Calculated properties

When CuMg31Ti7NbN32 (P1) is calculated with G0W0@r2SCAN, the electron energy at the onset of rapid impact ionization from G0W0 is 6.4 eV, the hot-electron lifetime 15 eV above the conduction band edge (G0W0) is 0.67 fs and the calculated G0W0 band gap used for the impact ionization rates is 1.39 eV. We ran r²SCAN on rhombohedral ordered ScSb₀.₅As₀.₅ (R3̄m, no. 166) and found that its calculated band gap Eg is 0.0 eV. When a Se atom occupying a Br lattice site in monoclinic PaAlBr₆Cl₂ (C2, no. 5) is calculated with r2SCAN+rVV10 (remark: relaxed again to a volume 11% smaller than its try's), the width of the acceptor-related luminescence band at room temperature is 0.45 eV. When trigonal Sn₂Ti₄O₉ (P321, no. 150) is calculated with r²SCAN, the calculated band gap Eg is 0.0 eV. We ran r2SCAN+rVV10 on orthorhombic DySCl (Pmmn, no. 59) and found that its E_f is -2.5 eV atom⁻¹. We ran r2SCAN+rVV10 on monoclinic GaBeAgTe₃ (Cm, no. 8) and found that its E_f is -0.3 eV atom⁻¹. When monoclinic Ti₄N₅ (C2/m, no. 12) is calculated with r²SCAN, the E_f is -1.8 eV atom⁻¹. When laitakarite (Bi₄Se₃) is calculated with r2SCAN+rVV10, the magnetic moment is 0.0 μ_B/atom. When rhombohedral Hf₂₃N₂₄ (R3̄m, no. 166) is calculated with r2SCAN+rVV10, the crystallographic density Dx is 13.40 g/cm^3, the energy relative to the most stable decomposition products is 34 meV per atom, the cohesive energy Ec is 7.69 eV atom⁻¹ and the N(EF) is 0.10 per eV per atom. When KMo14Se4 (P4/mmm) is calculated with r²SCAN, the incompressibility is 92 GPa. We ran LAK on orthorhombic CdBaSe₂ (Pnma, no. 62) and found that its crystallographic density Dx is 5.26 g/cm^3. When tetragonal Ca₂LaZn₂Si₂O₁₂As (I4₁/acd, no. 142) is calculated with r²SCAN, the incompressibility is 140 GPa. We ran PBEsol on CrNbN (P4/nmm) and found that its crystallographic density Dx is 8.07 g/cm^3, its energy relative to the most stable decomposition products is -8 meV per atom and its N(EF) is 0.38 per eV per atom. When monoclinic VGaO₄ (C2/m, no. 12) is calculated with r²SCAN, the crystallographic density Dx is 4.50 g/cm^3, the energy relative to the most stable decomposition products is 46 meV per atom and the cohesive energy Ec is 5.44 eV atom⁻¹. When tetragonal IrRhP(101) (P4₂/mmc, no. 131) is calculated with r²SCAN, the work function φ is 4.8 eV. We ran HSE06 on Sr4HfTiGe2O12 (P3221) and found that its calculated band gap Eg is 4.3 eV. We ran r2SCAN+D4 on pyrite CuTe₂ and found that its crystallographic density Dx is 7.37 g/cm^3, its energy relative to the most stable decomposition products is 37 meV per atom and its N(EF) is 0.57 per eV per atom. When tetragonal AlZn₂CuTe₄ (I4̄2m, no. 121) is calculated with HSE06, the calculated smallest direct gap is 2.19 eV. When Na3(OH)Te (R3m) is calculated with r2SCAN+rVV10, the incompressibility is 31 GPa. We ran optB86b-vdW on tetragonal Bi₂Hf₃ (I4/mmm, no. 139) and found that its E_f is -0.1 eV atom⁻¹. We ran r²SCAN on LaHfTaO6 (Pmc21) and found that its V/N is 13 Å³/atom. Measurements on NbO2 (I41/a) find a volume of 11.68 Å³/atom (diffraction). When monoclinic NbO₂ (P2₁/c, no. 14) is calculated with r²SCAN, the V/N is 11 Å³/atom. We ran r²SCAN on orthorhombic Zn₃CdMgO₅(150) (Pna2₁, no. 33) and found that its E_surf is 1.1 J m-2. When monoclinic MgCuLiSiO₄ (Pc, no. 7) is calculated with r²SCAN, the V/N is 11 Å³/atom.